{"formula": "GeSi7", "sg": "Pmn21", "xc": "HSE", "calculated least direct gap [eV]": 0.93, "calculated band gap with spin-orbit coupling [eV]": 0.82, "density [g/cm³]": 2.74, "energy above competing phases [meV/atom]": 18}
{"formula": "MgNb2O6", "sg": "P-3", "xc": "HSE", "calculated least direct gap [eV]": 5.16, "measured": "MgNb2O6 (Pbcn): optical gap = 4.2 eV (single crystal, 15 K, optical absorption edge)"}
{"formula": "Cs2MgBr2Cl2", "sg": "I4/mmm", "xc": "HSE", "calculated least direct gap [eV]": 5.57}
{"formula": "Cs8Li4Ga3AlAs8", "sg": "C2", "xc": "HSE06+D3", "calculated least direct gap [eV]": 1.48, "calculated band gap with spin-orbit coupling [eV]": 1.34, "density [g/cm³]": 5.03, "energy above competing phases [meV/atom]": 13}